- Mg2CdY3Au2Ag (space group Amm2, orthorhombic): LDA N(E) within ~0.4 eV of E_F 0.739 states/eV per atom
- intermetallic TaCo4Ag (space group F-43m, cubic), Au replacing Ag, 1 of 4 replaced: HSE06 (remark: doubtful: it includes the strain energy of another functional's geometry) substitutional energy -1.23 eV
- Ta3Nb3Co4Cu2 (space group I4/mmm): BEEF-vdW (remark: doubtful: it includes the strain energy of another functional's geometry) enthalpy of mixing ΔH_mix from the P4/mmm end members Ta3Co2Cu and Nb3Co2Cu 0.428 meV atom⁻¹
- Sc2Pt4SiGe (space group Amm2, orthorhombic): PET-OMAD-S (machine-learned potential) bulk modulus B 174 GPa
- MnCoS2 (manganese cobalt sulfide) (space group P-4m2, tetragonal), 2D slab, 3-layer stack: PBEsol+DMFT largest persistent d-electron local moment in the paramagnet 0.789 μ_B, largest instantaneous d-shell magnetic moment 2.169 μ_B, mass enhancement m*/m 1.748
- intermetallic Sr2Ag4GaSn3 (space group C222, orthorhombic), Ba replacing Sr, 1 of 6 replaced: PET-OMat-S (machine-learned potential) substitutional energy -0.14 eV
- Zr2PdNiCu2Ga2 (space group P-4m2, tetragonal): r2SCAN lattice parameter along the a axis 4.358 Å, c-axis lattice parameter 6.317 Å
- In5As3Sb2 (space group C2/m), (100) surface, 9.3 Å film: PBEsol calculated energy band gap 0.00 eV; vs observed: InAs0.6Sb0.4 (random alloy without CuPt ordering, F-43m): band gap = 0.12 eV (film, 13 K, photoluminescence)
- β-diniobium carbide: MS1 N(E) within ~0.4 eV of E_F 0.451 states/eV per atom
- intermetallic Ta3WRu2 (space group Imma, orthorhombic): r²SCAN+D3(BJ)-ATM calculated energy band gap 0.00 eV
- intermetallic TaMn2Ga (space group P4/mmm, tetragonal): GAM N(E) within ~0.4 eV of E_F 0.820 states/eV per atom, spin polarization near the Fermi level 5.44 %, largest on-site spin moment 2.297 μ_B
- ZrTiAs (zirconium titanium arsenide) (space group I4/mmm, tetragonal): r2SCAN volume per atom 17.7 A^3/atom
- intermetallic TaIr (space group Pmma, orthorhombic), Ge replacing Ir (site 1 of 2), 1 of 12 replaced: r²SCAN+D3(BJ)-ATM substitutional energy 1.18 eV
- Cu2GeS3 (space group Imm2), (100) surface, 5.6 Å film: r2SCAN electron affinity χ 5.06 eV
- Mg2PtGaO6 (magnesium platinum gallium oxide) (space group R3, rhombohedral), neutral vacancy on the Pt sublattice, supercell of 40 atoms: PBEsol N(E) within ~0.4 eV of E_F 0.463 states/eV per atom
- SrInP (strontium indium phosphide) (space group P4/nmm, tetragonal), (100) slab, 6.4 Å thin film: HSE06 N(E) within ~0.2 eV of E_F 0.179 states/eV per atom
- Cs2CaI4 (cesium calcium iodide) (space group I4/mmm, tetragonal), (100) slab, 15.1 Å thin film: rev-vdW-DF2 IP 5.51 eV
- intermetallic Ca2LaIn9 (space group P4/mmm, tetragonal), Sc replacing Ca, 1 of 4 replaced: r2SCAN lattice parameter along the a axis 4.689 Å, c-axis lattice parameter 13.95 Å, average bond length at the dopant site (12 nearest neighbors) 3.240 Å, volume change per atom -2.062 %
- Rb2TeO2F4 (space group C2/m, monoclinic), (110) slab, 10.4 Å thin film: HISS (remark: doubtful: it includes the strain energy of another functional's geometry) surface energy γ 0.15 J m-2
- intermetallic UCuGa (space group P63/mmc, hexagonal), (10-10) slab, 4.0 Å thin film: PBEsol average nearest-neighbor distance ⟨d_NN⟩ 2.619 Å, film thickness (nucleus to nucleus) 2.643 Å, shortest nearest-neighbor distance 2.543 Å
- Tl2ReCl2Br4 (space group C2/m, monoclinic), (110) slab, 11.5 Å thin film: PBEsol+SOC (remark: not the ground state; doubtful: it includes the strain energy of another functional's geometry) surface energy γ 0.04 J m-2
- intermetallic HfAg4Zn5 (space group P4/mmm, tetragonal): PBEsol (remark: without LO-TO splitting) ω_max(Γ) 183 1/cm
- Pb3S2Se (space group Immm, orthorhombic): SG4 (remark: doubtful: it includes the strain energy of another functional's geometry) enthalpy of formation -0.49 eV/atom
- intermetallic GdNi2 (space group Fd-3m, cubic), neutral interstitial O atom, supercell of 24 atoms: PBEsol (remark: doubtful) net spin magnetisation per cell 56.3 μ_B
- YScN2 (yttrium scandium nitride) (space group I41/amd, tetragonal), (001) slab, 13.9 Å thin film: PBEsol E_vac − E_F 3.29 eV
- V6BC3 (space group C2/m, monoclinic): PBEsol polycrystalline longitudinal elastic wave velocity v_l 8.917 km/s, transverse elastic wave velocity in the polycrystal 5.044 km/s, Debye characteristic temperature from elastic data 782.7 K
- Ba2MgF6 (space group I4/mmm), (100) surface, 8.0 Å film: HSE12s+SOC calculated energy band gap 8.09 eV
- PbO2 (space group Pnma): r2SCAN enthalpy of formation -0.90 eV/atom; vs observed: PbO2 (tetragonal, P42/mnm): formation enthalpy = -277.4 kJ/mol, or -0.9584 eV/atom (298 K)
- intermetallic La2PdCu3Al4 (space group P-4m2, tetragonal), neutral La-on-Cu antisite defect (4-fold site), relative to the pure elements, supercell of 40 atoms: r²SCAN+SOC E_f 1.31 eV
- InGa3Al2N6 (space group P31m), (10-10) surface, 9.6 Å film: PBEsol surface energy γ 2.06 J m-2
- intermetallic LaScZn4 (space group F-43m, cubic), neutral Zn-on-Sc antisite defect, relative to the pure elements, supercell of 24 atoms: HSE06 (remark: doubtful: it includes the strain energy of another functional's geometry) E_f 0.77 eV
- intermetallic Zr3ZnIn2 (space group P4/mmm, tetragonal): PBEsol elastic stiffness constant C33 151.4 GPa, elastic stiffness constant C44 80.49 GPa, Poisson's ratio from the Hill-averaged bulk and shear moduli 0.293, polycrystalline longitudinal elastic wave velocity v_l 4.721 km/s, transverse elastic wave velocity in the polycrystal 2.553 km/s, Debye characteristic temperature from elastic data 312.3 K